Simulation summary

[GGA-PBEsol] Sc₃InN₄(110) (No. 123), 9.0 Å film: nearest-neighbor distance averaged over all atoms = 2.188 Å, z_max − z_min of the slab's atomic positions = 6.927 Å, shortest interatomic distance = 2.150 Å
[optB88-vdW] TaNb(010) (No. 65), 13.9 Å film: work function φ = 5.01 eV
[LDA] scotlandite (lead sulfite), (010) slab, 10.6 Å film: conduction band minimum below the vacuum level = 3.44 eV
[GGA-PBE] wurtzite AlN (P63mc): average volume per atom = 10.6 Å³ per atom; vs experiment: volume 10.43 Å³/atom (diffraction)
[GGA-PBEsol] Al3SbAs2 (P3m1): density = 3.914 g/cm³, average distance between Al and its 4 nearest neighbours = 2.532 Å
[HSE] Ti₅SiN₈ (No. 82), neutral lithium in an interstitial position (Liᵢ), 28-atom cell: calculated widest gap in the density of states around E_F = 1.798 eV, calculated energy of the lowest unoccupied state relative to the highest occupied state = 0.000 eV
[r²SCANh] Sn2Ge3Si3 (P3m1), In substituting for Ge (site 3 of 3), 1 in 12 (remark: doubtful: the moment doesn't fit the electron count, so bands are partly filled on this k-mesh): calculated energy of the lowest unoccupied state relative to the highest occupied state = 0.000 eV, net spin magnetisation per cell = 0.538 μ_B, maximum spin magnetic moment on a single atom = 0.082 μ_B
[PBE+D3] InGaSb2 (P3m1), (11-20) surface, 6.8 Å film: VBM depth below vacuum = 4.88 eV
[GGA-PBEsol] ZrPtSi (F-43m): enthalpy of formation = -1.07 eV atom⁻¹
[GGA-PBE] ZnSe (zinc selenide) (No. 119), under -1% of biaxial strain in the (001) plane: lattice parameter a = 4.012 Å, c-axis lattice parameter = 5.787 Å
[LAK] K₂PdCl₄ (potassium tetrachloropalladate(II)) (No. 123), barium dopant on a potassium site (BaK), under +0.75% of biaxial strain in the (001) plane, 1 in 8: maximum spin magnetic moment on a single atom = 0.182 μ_B
[LDA] Li₂IrReO₆ (No. 148) (remark: doubtful: the gap is so narrow that the bands may be crossed or inverted): calculated E_g^dir = 0.419 eV
[rev-vdW-DF2] GeSb₂Se₄ (No. 160) (remark: doubtful: the gap is so narrow that the bands may be inverted): m_e* = 0.16 m₀
[AM05] MoAlB MAB phase, neutral missing molybdenum atom (VMo), 30-atom cell: D(E) averaged from about 0.4 eV below to about 0.4 eV above E_F = 0.312 states/eV per atom
[r²SCAN] TaNbRu₂(110) (No. 123), 6.5 Å film: D(E) averaged from about 0.2 eV below to about 0.2 eV above E_F = 0.731 states/eV per atom
[GGA-PBEsol] PbAl₂S₄ (No. 66), zinc dopant on an aluminum site (ZnAl), 1 in 8: calculated widest gap in the density of states around E_F = 2.509 eV, calculated energy of the lowest unoccupied state relative to the highest occupied state = 0.000 eV
[GGA-PBEsol] Al₂B₂As₃Sb (No. 1): lattice parameter a = 3.677 Å, unit cell dimension b = 6.524 Å, c-axis lattice parameter = 6.723 Å, density = 4.593 g/cm³, nearest-neighbor distance averaged over all atoms = 2.207 Å, mean nearest-neighbour (NN) separation for arsenic = 2.116 Å
[PET-OMat-S+D3(BJ) (machine-learned potential)] Ga₂Al₃P₂As₃ (No. 44): enthalpy of formation = -0.41 eV atom⁻¹
[GGA-PBEsol] Rb₂Cu₂Ti₂PN₃ (No. 42): density = 4.261 g/cm³, nearest-neighbor distance averaged over all atoms = 2.191 Å, lattice parameter a = 7.313 Å, unit cell dimension b = 7.332 Å, c-axis lattice parameter = 13.57 Å, average distance between N and its 4 nearest neighbours = 2.020 Å
[GGA-PBEsol] GeSiO4 (C2221), (110) surface, 5.0 Å film: conduction band minimum below the vacuum level = 4.18 eV
[GGA-PBE] NaBiSe₂(001) (No. 227), 15.1 Å film: nearest-neighbor distance averaged over all atoms = 2.903 Å, z_max − z_min of the slab's atomic positions = 12.12 Å, shortest interatomic distance = 2.759 Å
[GGA-PBEsol] RuRhCoAl₃(010) (No. 38), 10.3 Å film: work function φ = 4.84 eV
[GGA-PBEsol] PbSnO₂(11-20) (No. 160), 3.8 Å film: VBM depth below vacuum = 4.59 eV
[LDA] MoSSe (Pm) (remark: doubtful): m_e* = 0.53 m₀
[PW91] SrCaCrReO6 (F-43m) (remark: doubtful: it includes the strain energy of another functional's geometry): enthalpy of mixing ΔH_mix from the Fm-3m end members Sr₂CrReO₆ and Ca₂CrReO₆ = 2.544 meV per atom
[rigid-ion Morse (force field)] Ti₂GeO₆ (No. 5) (remark: doubtful): average volume per atom = 18.5 Å³ per atom
[rSCAN] SnSiGe2 (Pm): D(E) averaged from about 0.4 eV below to about 0.4 eV above E_F = 0.043 states/eV per atom
[PBEsol+U] Cu₂ScAlO₄ (No. 10), neutral native oxygen interstitial (Oᵢ), 32-atom cell: net spin magnetisation per cell = 2 μ_B, maximum spin magnetic moment on a single atom = 0.430 μ_B
[LDA] TlPb (No. 166): D(E) averaged from about 0.4 eV below to about 0.4 eV above E_F = 0.447 states/eV per atom
[AM05] FeCo₃PtNi₃ (No. 99): D(E) averaged from about 0.4 eV below to about 0.4 eV above E_F = 1.134 states/eV per atom, degree of spin polarisation around E_F = -59.21 %, maximum spin magnetic moment on a single atom = 2.765 μ_B
[PET-MAD-S 1.6 (machine-learned potential)] B2 RuAl (Pm-3m), (110) surface, 8.4 Å film: surface energy per unit area = 2.43 J m⁻²
[GGA-PBEsol] AgIn, (100)-oriented film, about 7 Å thick (on the ordered crystal's own axes), with Bi for the outermost In: work function φ = 4.20 eV